According to DD-RSH-CAM, wurtzite GaP in P63mc (at 2 GPa) has a calculated band gap of 2.2 eV. When GaP (P63mc) is measured, the band gap is 2.19 eV (nanostructure, film, 10 K, photoluminescence excitation).
At the DFT-PBEsol level, MnCoPd₂Ge₈ in I4mm (remark: not the ground state) shows a volume of 16 Å³ per atom.
According to hybrid DFT (HSE06), BeCu2GeS4 in C2 has a lattice constant a of 7.422 Å, a lattice constant b of 10.05 Å, a lattice constant c of 5.248 Å, a density of 4.047 g/cm³ and a mean distance to the nearest neighbour of 2.177 Å.
According to r²SCAN-L, Ni2In-type strontium fluoride (under an applied pressure of 12 GPa) has a calculated band gap of 6.7 eV.
According to DFT (r2SCAN), Sc₂SbS in R-3m has a density of states within about 0.2 eV of the Fermi level of 0.458 states/eV per atom and a mean Fermi velocity of 4.819 10⁵ m/s.
According to optB88-vdW, SnSeTe in C2/m (using the PtSeTe cell parameters) has a calculated band gap of 0.0 eV.
At the SCAN level, WPt₆Zn in P4/mmm shows a density of states within about 0.2 eV of the Fermi level of 0.513 states/eV per atom.
At the MS2 level, Rb₃SF in Pm-3m shows an onset of strong absorption (10 per μm) of 3.792 eV, a reflectance at 589 nm of 9.765 %, a refractive index at 589 nm of 1.909, an extinction coefficient at 589 nm of 0.000, a refractive index at 193 nm of 1.131 and an extinction coefficient at 193 nm of 0.684.
According to MACE-MPA-0 (machine-learned potential), NbWCo₈ in P4/m has a shear modulus (Hill average) of 108.3 GPa, a Young's modulus (Hill average) of 279.8 GPa, an elastic constant C11 of 352.6 GPa, an elastic constant C12 of 154.7 GPa, an elastic constant C13 of 174.0 GPa and an elastic constant C33 of 306.5 GPa.
At the hybrid DFT (HSE06) level, Fe₄ZnGa₃ in R-3m shows a formation energy of 0.1 eV per atom.
According to DFT-PBEsol, AlB2 in P6/mmm has a bulk modulus of 193 GPa. When AlB2 (P6/mmm) is measured, the bulk modulus is 170 GPa.
According to revTPSS, BaAl2ZrO6 in R-3 has a volume of 15 Å³ per atom.